First-principles data

## Pt₃Si [#221]
HSE results
mean atomic volume: 14.5 Å³/atom

## Mg₂RhAl₃ [#194]
r²SCAN results
mean atomic volume: 16.7 Å³/atom

## ZnCuSi [#216]
r2SCAN+D3(BJ) results
mean atomic volume: 14.7 Å³/atom

## Hf₂Zr₂C [#164]
HSE results
mean atomic volume: 19.3 Å³/atom

## In₂AlGaTeSe₃ [#8]
HSE results
mean atomic volume: 29.5 Å³/atom

## PdO2 [P63mc], +1.5% biaxial strain in the (0001) plane
r2SCAN+D3(BJ) results
mean atomic volume: 11.5 Å³/atom

## Sr₂Mg₂Pd₂Sn₃Ge [#5]
PET-OMat-S (machine-learned potential) results
mean atomic volume: 24.5 Å³/atom

## Ti₅Ga [#65], +3% [001] uniaxial strain
AM05 results
mean atomic volume: 16.3 Å³/atom

## Ba₃TiS₄O [#160]
GGA-PBEsol results
mean atomic volume: 28.3 Å³/atom

## ordered Nb₀.₅Ta₀.₅Al [#65]
HSE results
mean atomic volume: 16.6 Å³/atom

## Pb₃SnSe₂Te₂ [#160]
PET-MAD-S 1.6 (machine-learned potential) results
mean atomic volume: 31.8 Å³/atom

## ordered AuBr₀.₅I₀.₅ [#113], +0.5% [110] uniaxial strain
r2SCAN+D3(BJ) results
mean atomic volume: 29.9 Å³/atom

## CsSnCO₃F [#187]
SevenNet-0 (machine-learned potential) results
mean atomic volume: 18.3 Å³/atom

## RbMgTlF₄ [#107]
r²SCAN results
mean atomic volume: 16.3 Å³/atom

## SrS₃ [#41]
PET-OMat-S+D3(BJ) (machine-learned potential) results
mean atomic volume: 24.2 Å³/atom

## NbC [#221]
optB88-vdW results
mean atomic volume: 14.0 Å³/atom
measured: NbC (Fm-3m): volume = 11.16 Å³/atom (diffraction)